First-principles data

Q: What does r2SCAN meta-GGA give for Li_Ni in CuAl2-type Ta2Ni (1 in 8)?
A: The substitution energy is 2.61 eV.

Task: estimate the PBEsol+DMFT result for HfTa4Nb2C7 in No. 12.
Answer: largest persistent d-electron local moment in the paramagnet 0.067 μB and instantaneous d-shell moment (maximum over sites) 1.658 μB

Q: What does vdW-DF3-opt1 give for a (001) slab of BaZnSe2 in No. 62 (22.8 Å film) (remark: doubtful: it includes the strain energy of another functional's geometry)?
A: The surface energy per unit area is 0.63 J m⁻².

Task: estimate the DFT-LDA result for a (010) slab of Ta3O7F in No. 65 (10.7 Å film).
Answer: ionization potential (IP) 5.76 eV

Q: What does AM05 give for TaVFe in No. 74?
A: The DOS within ~0.4 eV of EF is 1.200 states/eV per atom.

Q: What does HSE06 hybrid DFT give for MgPtPd2 in No. 123?
A: The DOS within ~0.4 eV of EF is 0.587 states/eV per atom.

Q: What does DFT (PBEsol) give for SrAu2ZnGa in No. 119?
A: The stiffness matrix element C33 is 98.54 GPa, the stiffness matrix element C44 is 25.20 GPa, the polycrystalline Poisson's ratio ν (Hill average) is 0.402, the polycrystalline longitudinal sound velocity is 3.180 km s⁻¹, the transverse elastic wave velocity in the polycrystal is 1.285 km s⁻¹ and the elastic Debye temperature θD is 156.9 K.

Task: estimate the HSE06+D3 result for a 2D slab of Sb2SeTe2 in No. 2 (1 layer).
Answer: ionization potential (IP) 5.32 eV

Task: estimate the r2SCAN meta-GGA result for NpS in Fm-3m.
Answer: volume 22.0 A^3/atom

Q: What does r2SCAN meta-GGA give for Ca3Pd4Bi2 in No. 12?
A: The volume is 23.7 A^3/atom.

Task: estimate the r2SCAN meta-GGA result for InAl4N5 in I-4 (remark: doubtful).
Answer: hole effective mass mh* harmonically averaged over directions 0.650 m_0

Task: estimate the HSE06 hybrid DFT result for a (100) slab of LiSrBi in No. 62 (8.1 Å film).
Answer: electron affinity (EA) 3.19 eV

Task: estimate the r2SCAN meta-GGA result for a film, in (110) orientation, of La4Sc (about 8 Å thick ({100} on the underlying cubic axes)).
Answer: calculated bandgap 0.00 eV

Task: estimate the r2SCAN meta-GGA result for As_Si (6-fold site) in Zr10Si7 in No. 162 (1 in 21).
Answer: unit cell dimension a 8.104 angstrom, length of lattice vector c 5.668 angstrom, ⟨d⟩ from the doped site to its 6 NNs 2.609 angstrom and change in average atomic volume 0.104 %

Q: What does r2SCAN meta-GGA give for FePt4Zn in No. 123 (remark: doubtful: it includes the strain energy of another functional's geometry)?
A: The ΔEf is -0.36 eV atom⁻¹.

Task: estimate the r2SCAN meta-GGA result for a (11-20) slab of Na2CdSTe in No. 156 (9.1 Å film).
Answer: electron affinity (EA) 2.60 eV

Q: What does HSE06 hybrid DFT give for P_S in B1 PuS (1 in 16)?
A: The total spin magnetic moment of the cell is 88.52 μB and the maximum spin magnetic moment on a single atom is 5.043 μB.

Q: What does DFT (PBEsol) give for a (110) slab of Zr3FeCu in No. 12 (9.1 Å film)?
A: The surface energy per unit area is 2.04 J m⁻².

Task: estimate the DFT (PBEsol) result for AuSn2Bi in No. 166.
Answer: bulk elastic modulus 66 GPa

Task: estimate the r2SCAN meta-GGA result for Lu_Hf in Hf2Si in No. 140 (1 in 16).
Answer: DOS within ~0.4 eV of EF 0.465 states/eV per atom

Task: estimate the DFT (PBEsol) result for V_Au[0] in ZrCo4Au in No. 216 (24-atom cell, from the pure elements).
Answer: formation energy 2.58 eV

When bulk AuGa (Pnma) is measured, the band gap is 0 eV (a metal, no gap).
Task: estimate the HSE06 hybrid DFT result for a (110) slab of AuGa in No. 62 (4.7 Å film).
Answer: calculated bandgap 0.00 eV

Task: estimate the r2SCAN+D3(BJ)-ATM result for Zn_Ta (site 2 of 2) in 4Hb-TaS2 (1 in 12).
Answer: DOS within ~0.4 eV of EF 0.455 states/eV per atom

Task: estimate the AM05 result for a (110) slab of CoPd2 in No. 71 (10.9 Å film).
Answer: total magnetic moment per atom 0.90 Bohr magnetons per atom

Q: What does r2SCAN meta-GGA give for Bi_Sn in Cu2Sn in No. 129 (1 in 8)?
A: The unit cell dimension a is 3.933 angstrom, the length of lattice vector c is 6.186 angstrom, the ⟨d⟩ from the doped site to its 9 NNs is 2.810 angstrom and the change in average atomic volume is 1.616 %.

Q: What does OFR2 give for Au_Ag in Ag2SiTe3 in No. 8 (1 in 12) (remark: doubtful: it includes the strain energy of another functional's geometry)?
A: The substitution energy is 0.24 eV.

Q: What does DFT (PBEsol) give for CdInPSe in No. 160?
A: The stiffness matrix element C44 is 19.68 GPa, the polycrystalline Poisson's ratio ν (Hill average) is 0.326, the polycrystalline longitudinal sound velocity is 4.146 km s⁻¹, the transverse elastic wave velocity in the polycrystal is 2.106 km s⁻¹ and the elastic Debye temperature θD is 235.1 K.

Q: What does HSE06 hybrid DFT give for V_O[0] (3-fold site) in BaCu2O3 in No. 65 (36-atom cell)?
A: The DOS within ~0.4 eV of EF is 0.168 states/eV per atom.

Task: estimate the OFR2 result for Pt_Ir (next to 8 Ir and 4 Ni) in Ir3Ni4 in No. 139 (1 in 15).
Answer: DOS within ~0.4 eV of EF 1.534 states/eV per atom

Q: What does HSE06 hybrid DFT give for a film, in (100) orientation, of HfTi2O (about 9 Å thick (on the ordered crystal's own axes), with Mo for the outermost Ti)?
A: The work function is 3.92 eV.

Task: estimate the HSE06 hybrid DFT result for Te substituting for I in MgH4O2I2 in C2/m (1 in 6).
Answer: unit cell dimension a 10.12 angstrom, cell parameter along the b axis 9.168 angstrom, length of lattice vector c 4.102 angstrom, ⟨d⟩ from the doped site to its 2 NNs 2.546 angstrom and change in average atomic volume -1.614 %

Task: estimate the r2SCAN meta-GGA result for V_Ir[0] in Mg4IrPdIn2 in No. 187 (32-atom cell).
Answer: mean radial shift ⟨Δr⟩ of the defect's first neighbours (negative if inward) 0.056 angstrom and largest atomic shift in the host crystal 0.163 angstrom